Simulation summary

CaYO2Cl [C2/m], (010) surface, 7.9 Å film by TM => calculated band gap 3.4 eV
AlB2-type TaB2 [P6/mmm] by optB86b-vdW => density of states within about 0.4 eV of the Fermi level 0.319 states/eV per atom
intermetallic HfZr2Co3 [P-3m1, #164], (10-10) face, 11.5-Å-thick slab by HISS => calculated band gap 0.0 eV
intermetallic TiCu2 [P6/mmm, #191], (10-10) face, 3.6-Å-thick slab by DFT-PBEsol => density of states within about 0.2 eV of the Fermi level 1.344 states/eV per atom
MnCoS2 (manganese cobalt sulfide) [P-4m2, #115], free-standing 2D crystal, 2 monolayers by rev-vdW-DF2 => work function 5.1 eV
Ta3In2Se6 (tantalum indium selenide) [R32, #155], (10-11) face, 10.1-Å-thick slab by DFT (LDA) => density of states within about 0.2 eV of the Fermi level 0.401 states/eV per atom
MgCd2O3 [Cmc21], (100) surface, 5.3 Å film by DFT (LDA) => electron affinity 4.8 eV
intermetallic MgGa2 [I4/mmm, #139], (110) face, 8.6-Å-thick slab by PET-OMat-S (machine-learned potential) => surface energy 0.5 J/m²
Mg3HfZr2Ni3 [Amm2] by SevenNet-0 (machine-learned potential) (remark: doubtful: it relaxed to a cell whose proportions differ from the given one's by over 8%) => volume 17 Å³ per atom
Cs3CoH6 (cesium cobalt hydride) [Fm-3m, #225], neutral Cs vacancy (6-fold site), periodic cell with 30 atoms by DFT-PBEsol (remark: doubtful: two programs disagree under PBEsol) => net spin moment of the cell 1 μB
HfU3N4 (hafnium uranium nitride) [Pm-3m, #221] by PBEsol+SOC => net magnetic moment 0.3 μB per atom
intermetallic Ni5In3 [Cmmm, #65] by DFT-r2SCAN => lattice constant a 6.947 Å, lattice constant b 8.019 Å, lattice constant c 3.994 Å, density 9.522 g/cm³, mean distance to the nearest neighbour 2.597 Å, mean distance from In to its 12 nearest neighbours 2.727 Å
YAuO2 (yttrium gold oxide) [R-3m, #166] by DFT-r2SCAN => mean electron effective mass 0.42 electron masses
intermetallic BaCaZn, (110)-cut slab, thickness ~11 Å, La replacing the outermost Ba atoms by HISS => calculated band gap 0.0 eV
2H-MoSSe, free-standing 2D crystal, 1 monolayer by rev-vdW-DF2 => calculated band gap 1.6 eV [measured: MoSSe (P3m1): optical gap 1.68 eV (film, 1 layer, photoluminescence)]
V3CrMoAl [I4/mmm] by SevenNet-l3i5 (machine-learned potential) => volume 14 Å³ per atom
intermetallic TiNb3Mo4 [Pmmm, #47], Hf-for-Nb substitution (site 1 of 2), 16.7% Hf substitution by DFT (LDA) (remark: doubtful) => density of states within about 0.4 eV of the Fermi level 1.034 states/eV per atom
NiAl2O4 (nickel aluminum oxide) [I41/amd, #141], Pb-for-Al substitution, 1 out of 8 by BEEF-vdW => density of states within about 0.4 eV of the Fermi level 0.288 states/eV per atom, spin polarisation near the Fermi level -88.76 %, net spin moment of the cell 7.034 μB, largest spin moment on one atom 1.508 μB
P3SSe4Y8 [R-3m, #166], neutral native P interstitial, periodic cell with 32 atoms by DFT-HSE06 => density of states within about 0.4 eV of the Fermi level 0.227 states/eV per atom
intermetallic Fe2CoPt3 [P4/mmm, #123] by AM05 (remark: doubtful: it includes the strain energy of another functional's geometry) => formation energy -0.1 eV per atom
Sr2AgGa3Ge4 [P-4m2], neutral Ga vacancy (5-fold site), 30-atom cell by DFT-HSE06 => density of states within about 0.4 eV of the Fermi level 0.287 states/eV per atom
STeW [R3m, #160] by rVV10 (remark: doubtful: the gap is so narrow that the bands may be inverted) => hole mass (harmonic mean over directions) 0.641 m_e
BaI4 (barium iodide) [P-1, #2], (100) face, 11.5-Å-thick slab by DFT (LDA) => electron affinity 4.7 eV
Ca2HfZrSb4 (calcium hafnium zirconium antimonide) [P2/m, #10], neutral Sb-on-Hf antisite defect, supercell size: 32 atoms, reference: pure elements by BLYP (remark: doubtful: it includes the strain energy of another functional's geometry) => formation energy 2.5 eV
orthorhombic B2Ru, Nb-for-Ru substitution, 1 out of 8 by PET-MAD-S 1.6 (machine-learned potential) => substitution energy 0.5 eV
RbBeCl3 [Cmc21] by DFT-r2SCAN => hole mass (harmonic mean over directions) 1.983 m_e
BiGaO3 (bismuth gallium oxide) [Pnma, #62], (100) face, 8.4-Å-thick slab by PBEsol+D3(BJ) => calculated smallest direct gap 2.278 eV
HfNb5Mn4Ru2 [I4mm], far pair by TPSS => density of states within about 0.4 eV of the Fermi level 0.539 states/eV per atom
BaAu2O2 (barium gold oxide) [Fddd, #70], La-for-Ba substitution, 1 out of 6 by DFT-r2SCAN => calculated widest gap near the Fermi level 1.812 eV, calculated gap between filled and empty levels 0.000 eV
intermetallic Ti3Sn [Pm-3m, #221] by DFT-PBEsol => density of states within about 0.4 eV of the Fermi level 1.469 states/eV per atom
Pt3AgGa2 [P4/mmm], (110) surface, 8.1 Å film by DFT-PBEsol => density of states within about 0.2 eV of the Fermi level 0.369 states/eV per atom
Np2Pd2In [P4/mbm] by DFT-r2SCAN (remark: not the ground state) => formation energy -0.6 eV per atom